Calculated properties

| Formula | Symmetry | System | Functional | Remark | Volume [Å³ per atom] | measured |
|---|---|---|---|---|---|---|
| Ru7Al | P-6m2, hexagonal | - | PET-OMAD-S (machine-learned potential) | - | 13.4 | - |
| Fe2NiSi | F-43m, cubic | - | r²SCAN | - | 11.1 | - |
| SrCa5P3At3 | Cm, monoclinic | - | optPBE-vdW | - | 32.0 | - |
| 2H-WTe2 | P63/mmc, hexagonal | -0.8% uniaxial strain along [0001] | DFT-LDA | - | 24.0 | - |
| ordered CdS0.4Se0.6 | R3m, rhombohedral | -1% biaxial strain in the (0001) plane | PET-OMat-S (machine-learned potential) | - | 28.0 | - |
| Cs2KLuCl6 | Fm-3m, cubic | - | WC | - | 33.1 | - |
| Sr6AlFeO2 | Fm-3m | - | SevenNet-l3i5 (machine-learned potential) | - | 28.4 | - |
| BaMgF4 | Cmcm, orthorhombic | - | PET-MAD-S 1.6 (machine-learned potential) | - | 14.2 | BaMgF4 (Cmc21): volume 14.43 Å³/atom (10 K, diffraction) |
| Sn4GePb3 | Pmm2, orthorhombic | - | GGA-PBEsol | - | 35.6 | - |
| CsAgC2 | C2/m, monoclinic | - | GGA-PBEsol | doubtful: it relaxed to a cell whose proportions differ from the given one's by over 8% | 29.5 | - |
| TiPd7 | I4/mmm, tetragonal | +2.4% biaxial strain in the (100) plane | vdW-DF2 | - | 17.0 | - |
| Fe4GaAlSn2 | Pmmm | - | GGA-PBEsol | - | 13.1 | - |
| Ti2Mo2C3N | Cmmm | - | HSE12s | - | 9.9 | - |
| GaAl4N2P3 | I-4m2, tetragonal | - | PBE0 | - | 15.7 | - |
| K4H2ClBr | P2/m, monoclinic | at 2 GPa | SevenNet-0 (machine-learned potential) | - | 26.2 | - |
| AgInTe2 | I-42d, tetragonal | +0.75% uniaxial strain along [110] | r2SCAN+rVV10 | - | 33.5 | unstrained AgInTe2 (I-42d): volume 33.02 Å³/atom (diffraction) |
| PdAg | P-6m2, hexagonal | - | GGA-PBEsol | - | 15.5 | - |
| SrZrAs2O8 | C2/m | - | SevenNet-l3i5 (machine-learned potential) | - | 15.8 | - |
| In4Al2NSbAs4 | Pm, monoclinic | +1.5% uniaxial strain along [100] | GGA-PBEsol | - | 24.9 | - |
| CrW2 | C2/m | - | HSE | - | 14.4 | - |
| NbCoNiAl | F-43m, cubic | at 6 GPa | SevenNet-l3i5 (machine-learned potential) | - | 12.9 | - |
| LaCuSb2 | P4/nmm, tetragonal | - | BLYP | - | 27.3 | - |
| KAgSe | P4/nmm, tetragonal | - | GGA-PBEsol | - | 25.1 | volume 25.84 Å³/atom (diffraction) |
| CsKTe | F-43m, cubic | - | GGA-PBEsol | - | 51.1 | - |